Calculated properties

Formula  Symmetry  System  Functional  Calculated largest spacing between adjacent energy levels near the Fermi level [eV]  Calculated HOMO-LUMO energy gap ΔE<sub>HL</sub> [eV]  measured
trigonal ordered GaP<sub>0.25</sub>As<sub>0.75</sub>  P3m1, no. 156  -  DD-r2SCANH  1.474  1.474  GaP0.25As0.75 (alloy, F-43m): band gap 1.72 eV (film, photoluminescence)
ordered PtS<sub>1.5</sub>Se<sub>0.5</sub>  -  two-dimensional (2D) nanosheet  HSE06  2.369  2.369  -
monoclinic MgO<sub>8</sub>Cl<sub>2</sub>  P2<sub>1</sub>/c, no. 14  -  r2SCAN  6.555  6.555  -
monoclinic calcium tungsten oxide (CaWO<sub>4</sub>)  P2/c, no. 13  -  DD-r2SCANH  6.255  6.255  -